Ba2MnV2O8(OH) (P21/m): theory against experiment

### Volume
| source | value | notes |
|---|---|---|
| expt. | 13.60 Å³/atom | 293 K, diffraction |
| r2SCAN+U | 13.69 Å³/atom | calculated |